According to DFT (PBEsol), LaMn₂SiN (space group Cmcm, no. 63) has a formation energy from the elements of -0.8 eV per atom. At the DFT (r2SCAN) level, HfSiSe (hafnium silicon selenide) (space group P4/nmm, no. 129) (+2% equibiaxial strain in (100), other strain components zero) (remark: without LO-TO splitting) shows an ω_max(Γ) of 328 cm-1. At the HSE12s level, Mg₃BN₃ (magnesium boron nitride) (space group P4/mmm, no. 123) (under biaxial strain of +2% in the (001) plane) shows a calculated E_g^dir of 1.417 eV and a median energy of optical transitions of 9.130 eV. At the r²SCAN+D3(BJ) level, SeO₃ (selenium trioxide) (space group P4̄2₁c, no. 114) (at p = 2 GPa) shows an a-axis length of 9.407 Å, a lattice constant c of 4.848 Å, a calculated density of 3.932 g/cm³ and a mean nearest-neighbour (NN) spacing of 1.639 Å. Experiment gives SeO3 (P-421c) at ambient pressure a = 9.636, c = 5.28 Å (diffraction) and a density of 3.44 g/cm³. According to SevenNet-0 (machine-learned potential), Cu₅Ni₃ (space group Cmmm, no. 65) has a formation energy from the elements of 0.0 eV per atom. At the DFT (r2SCAN) level, Cu2ZnGeSe4 (space group Pmn21) (-0.8% biaxial strain in the (100) plane) shows an average volume per atom of 22 Å³ per atom. As measured, unstrained Cu2ZnGeSe4 (I-42m) has a volume of 21.73 Å³/atom (diffraction). According to LAK, Ir2CoAl3 (space group P4/mmm) (remark: doubtful: it includes the strain energy of another functional's geometry) has a formation energy from the elements of -0.9 eV per atom. At the DFT (LDA) level, MnCoGe (space group P6₃/mmc, no. 194) (uniaxial [112̄0] strain of -2.25%) shows a net magnetization of 1.0 μB per atom. Measurements on MnCoGe (hexagonal Ni2In-type, P63/mmc) find a saturation moment per atom of 0.9267 μB (literature measurement). At the LAK level, RuPN (space group Cm, no. 8) shows a density of electronic states g(E) within roughly 0.4 eV on either side of the Fermi level of 0.232 states/eV per atom. According to DFT (r2SCAN), Y₂TaN₃O (space group Immm, no. 71) (using the La₂TaN₃O cell parameters) has a mean nearest-neighbour (NN) spacing of 2.127 Å and a mean first-shell distance at the Y site of 2.270 Å. According to PET-OMat-S (machine-learned potential), InB6As7 (space group R3) has an elastic constant C44 of 77.20 GPa, a Voigt-Reuss-Hill Poisson ratio ν_VRH of 0.194, an empirical-model Hv of 12.58 GPa, a longitudinal wave speed c_L in a polycrystal of 6.425 km s⁻¹, a transverse sound velocity v_t of the polycrystalline aggregate of 3.959 km s⁻¹ and a Debye temperature from elastic constants of 519.2 K. At the hybrid DFT (HSE06) level, La₂RhPdB₂N₂ (space group P4̄m2, no. 115) (remark: without LO-TO splitting) shows an ω_max(Γ) of 1049 cm-1. According to PET-OMat-S (machine-learned potential), B1 barium oxide has an average volume per atom of 22 Å³ per atom. According to BEEF-vdW, CaMg₆Pr (space group P6̄m2, no. 187) has a formation energy from the elements of -0.1 eV per atom. At the DFT (PBEsol) level, TaNbRuCo₃ (space group R3m, no. 160) (under biaxial strain of +0.8% in the (112̄0) plane) shows an average volume per atom of 13 Å³ per atom. At the rVV10 level, C₁₄H₈Se₂ (space group P2₁/c, no. 14) shows an average volume per atom of 11 Å³ per atom. In the lab, C14H8Se2 (P21/c) shows a volume of 12.07 Å³/atom (298 K, diffraction). At the hybrid DFT (HSE06) level, Cs₂MgBr₂Cl₂ (space group I4/mmm, no. 139) shows an a-axis length of 5.191 Å, a lattice constant c of 17.79 Å, a calculated density of 3.608 g/cm³ and a mean nearest-neighbour (NN) spacing of 2.898 Å. According to AM05, Rb₃NiH₆ (space group Fm3̄m, no. 225) has a lowest ω_opt(Γ) (< 0 if imaginary) of 81.21 cm-1. According to rMS-RPBEl, ZnAgSb (space group P6₃mc, no. 186) (remark: doubtful) has a density of electronic states g(E) within roughly 0.2 eV on either side of the Fermi level of 0.367 states/eV per atom. According to hybrid DFT (HSE06), MnCo2InN (space group P4/mmm) (-1.6% uniaxial strain along [001]) has a highest spin moment of any atom of 3.611 μ_B. At the DFT (PBEsol) level, CoTiAl6 (space group P-6m2) (on the lattice of CoCuAl6) shows a density of electronic states g(E) within roughly 0.2 eV on either side of the Fermi level of 0.425 states/eV per atom. At the DFT (r2SCAN) level, ReSSe (space group P3m1) shows a density of electronic states g(E) within roughly 0.2 eV on either side of the Fermi level of 0.925 states/eV per atom. According to DFT (r2SCAN), ordered Mg₀.₅Cd₀.₅S (space group P3̄m1, no. 164) has a calculated band gap of 1.9 eV. At the DFT (LDA) level, Sr3Al (space group P4/mmm) shows a density of electronic states g(E) within roughly 0.2 eV on either side of the Fermi level of 0.946 states/eV per atom and an avg. Fermi velocity v_F of 3.005 10⁵ m/s. At the MACE-MPA-0 (machine-learned potential) level, CrCo₅Cu₂ (space group I4/mmm, no. 139) shows an elastic constant C44 of 133.2 GPa and a Voigt-Reuss-Hill Poisson ratio ν_VRH of 0.279. At the MACE-MPA-0 (machine-learned potential) level, NbAu2 (space group P6/mmm) shows a B_0 of 194 GPa. At the PET-OMat-S (machine-learned potential) level, CaYPd₂As₂ (space group P3̄m1, no. 164) shows a lowest ω_opt(Γ) (< 0 if imaginary) of 46.56 cm-1. At the DFT (r2SCAN) level, LuNi₂TaO₆ (space group R3, no. 146) shows a formation energy from the elements of -2.5 eV per atom. According to HSE06+D3, W₂MoSe₆ (space group P6̄m2, no. 187) (under biaxial strain of +1.5% in the (0001) plane) has a strain perpendicular to the (0001) plane of -0.538 %. According to DFT (r2SCAN), RbYbSe₂ (space group R3̄m, no. 166) (under biaxial strain of +1% in the (0001) plane) (remark: doubtful: two programs disagree under PBEsol) has an average volume per atom of 30 Å³ per atom. According to DFT (PBEsol), Fe₃InSn₂ (space group P6/mmm, no. 191) (remark: not the ground state) has a B_0 of 119 GPa. According to DFT (PBEsol), cubic Laves phase PuAl₂ (remark: not the ground state) has an average volume per atom of 19 Å³ per atom.